Calculated properties

compound	space group	case	theory	remark	result	experiment
RuNi2Cu2Al5	-	(110)-cut slab, thickness ≈ 8 Å, indices referred to the ordered cell, In substituted for the outermost Al	HSE06 hybrid DFT	-	density of states within about 0.2 eV of the Fermi level 0.336 states/eV per atom	-
BSi2P	#122	-	r2SCAN meta-GGA	doubtful	mean electron effective mass 0.30 electron masses	-
PdPtSi4	#43	-	HSE06 hybrid DFT	doubtful: the k-mesh, or the interpolation on it, may be too coarse	density of states within about 0.4 eV of the Fermi level 0.267 states/eV per atom	-
YbGa2Al2	#139	neutral Al-on-Yb antisite, calculated in a cell of 25 atoms	r2SCAN meta-GGA	-	mean outward shift of the defect site's first shell of neighbours -0.011 Å; largest shift of a host atom 0.024 Å	-
Pt5Se9Te	Cm	sheet, 1 layer	HSE06+D3(BJ)	-	calculated band gap 1.62 eV	-
Ag3Cu	#187	(11-20) slab, film 5.6 angstroms in thickness	DFT (PBEsol)	-	density of states within about 0.2 eV of the Fermi level 0.386 states/eV per atom	-
HfCu2	#191	(10-11) slab, film 20.1 angstroms in thickness	r2SCAN meta-GGA	-	mean distance to the nearest neighbour 2.526 Å; distance between the film's outermost nuclei 18.86 Å; shortest distance between two atoms 2.395 Å	-
ScNb2Rh9	#123	neutral Nb-on-Rh antisite (site 4 of 4), 48-site supercell, all Δμ = 0 relative to the elemental phases	r²SCAN+SOC	doubtful: it includes the strain energy of another functional's geometry	formation energy 0.47 eV	-
In2GeTe6	#15	-	r2SCAN meta-GGA	-	transverse speed of sound in a polycrystal 1.156 km/s; elastic Debye temperature 111.2 K	-
ScPd6Sb	#123	-	MACE-MPA-0 (machine-learned potential)	-	volume 16.4 Å³ per atom	-
Mo4NiCuAl10	#47	neutral Al vacancy (next to 8 Al and 4 Mo), 32-site supercell, all Δμ = 0 relative to the elemental phases	DFT (PBEsol)	-	formation energy 2.49 eV	-
MoTe2	#187	two-dimensional crystal, 2L	revTPSS	-	electron affinity 3.89 eV	MoTe2 (P63/mmc): electron affinity = 4.14 eV (film, 5.6 nm, UPS valence edge combined with the Tauc gap)